Calculated properties

Cr3 Fe3 Sn2 (P-6m2), uniaxial [0001] strain of +1%; PET-OMat-S (machine-learned potential); cell volume per atom 14.1 Å^3/atom
As1 Ga3 In2 N4 (P1), +2.4% [001] uniaxial strain, lateral dimensions fixed; HSE06@PBE; computed minimum direct energy gap 1.013 eV
HfSSe (P3m1); PET-OMAD-S+D3(BJ) (machine-learned potential); lowest zone-center optical phonon frequency (negative if imaginary) 113.1 cm-1
CdZnO2 (P3m1), -0.75% biaxial strain in the (0001) plane; DFT-PBEsol; cell volume per atom 13.8 Å^3/atom
α-PbO (P4/nmm), -1.5% biaxial strain in the (001) plane, other dimensions held; rev-vdW-DF2; strain energy Es 4.465 meV per atom; mean in-plane stress σ∥ (positive = tensile) -2.114 GPa
O6 Pb2 Sn1 Ti1 (Imm2); DFT-HSE06; computed band gap 4.16 eV
C1 Ca1 N1 Sb1 (R3m), under 1 GPa pressure; DFT-PBEsol; a 4.156 Å; lattice parameter c 17.46 Å; mass density 3.582 g/cc; average distance from each atom to its closest neighbor 1.728 Å; minimum distance from Ca to its nearest neighbors 2.495 Å; maximum first-shell Ca–neighbour separation r_max 2.495 Å
Cr1 I1 Sb1 (P-6m2), using the WSbI cell parameters; DFT-r2SCAN; density of states N(E) averaged over approximately EF ± 0.2 eV 0.502 states/eV per atom; near-EF spin polarization 37.03 %; highest spin moment of any atom 3.684 μB
NiFe (Pmmm); MACE-MPA-0 (machine-learned potential); energy relative to the ordered Pmmn structure -48.21 meV per atom
Al6 O1 Zr10 (P-31m), (11-20) in-plane biaxial strain of -2.4%; DFT-PBE (remark: doubtful); strain energy Es 13.73 meV per atom
Bi1 O6 Sc2 Ti1 (R3), (11-20) in-plane biaxial strain of +0.8%; DFT-PBEsol; highest spin moment of any atom 0.316 μB; strain energy Es 0.826 meV per atom; mean in-plane stress σ∥ (positive = tensile) 1.576 GPa
Au1 Cu1 Pd1 Sn1 (P3m1); DFT-PBE; density of states N(E) averaged over approximately EF ± 0.2 eV 0.443 states/eV per atom; mean Fermi velocity ⟨vF⟩ 7.435 10⁵ m/s
C1 N1 Ti1 W1 (R3m); DFT-PBE; E_form -0.68 eV atom⁻¹
O6 Sc1 Ti2 Y1 (P-3m1); DFT-PBEsol; cell volume per atom 11.9 Å^3/atom
MnFeCo3Ni3 (P-4m2); MEAM (force field); cell volume per atom 11.3 Å^3/atom
Al1 C1 In1 O1 (P3m1); WC; computed band gap 0.00 eV
TaNbSb2 (Imm2); PW91; E_form 0.02 eV atom⁻¹
cuprite (Cu2O); DFT-r2SCAN; cell volume per atom 12.9 Å^3/atom [experiment: volume 12.96 Å³/atom (diffraction)]
Ag1 Nb1 O3 (Fd-3m); r2SCAN+D3(BJ); electron effective mass 0.46 m_0
Br1 Cs1 I2 Pb1 (P4/mmm), under 4 GPa pressure; DFT-PBEsol (remark: without LO-TO splitting); highest-frequency Γ mode without LO–TO splitting 169 cm-1
Ba3 La2 S6 (I4/mmm); DFT-r2SCAN (remark: doubtful); harmonic mean of the directional hole effective masses 0.783 m_0
As1 Br1 Cd2 (R3m); PBE+D3; cell volume per atom 31.7 Å^3/atom
Nb1 P1 (Pnma); DFT-PBE; density of states N(E) averaged over approximately EF ± 0.2 eV 0.388 states/eV per atom
Bi1 Cu2 S4 Sb1 (P21/m); DFT-PBE; a 6.209 Å; cell parameter along the b axis 3.896 Å; lattice parameter c 14.49 Å; mass density 5.552 g/cc; average distance from each atom to its closest neighbor 2.371 Å; β (conventional cell) 90.19 deg
PbMg3Se2Te2 (Cm); PW91; electron effective mass 0.26 m_0
InAl2P3 (P3m1), -2.4% biaxial strain in the (0001) plane; DFT-PBEsol; lowest zone-center optical phonon frequency (negative if imaginary) 60.58 cm-1; ε∞ (isotropic average) 8.997
clinocervantite (SbO2); DFT-PBEsol; minimum nearest-neighbour distance for Sb 1.979 Å
ordered Sc0.5Al0.25Ga0.25N (P3m1), uniaxial [1-100] strain of -3.6%; PET-OMat-S (machine-learned potential); cell volume per atom 12.7 Å^3/atom
ordered MoS1.5Se0.5 (Imm2); rev-vdW-DF2 (remark: doubtful); electron effective mass 0.59 m_0
Ag1 Cu1 Hg1 I4 (P222), (100) in-plane biaxial strain of +2.4%; PBE+D3; computed band gap 0.50 eV
Al1 Gd2 Mn1 O6 (R-3); DFT-PBE; density of states N(E) averaged over approximately EF ± 0.2 eV 0.364 states/eV per atom; near-EF spin polarization 99.07 %; highest spin moment of any atom 6.790 μB
SrMn2SbBi (P3m1); MACE-MPA-0 (machine-learned potential); Hill shear modulus 16.83 GPa; Hill-averaged Young's modulus 43.85 GPa; C11 61.21 GPa; C12 18.61 GPa; C13 25.55 GPa; C33 74.39 GPa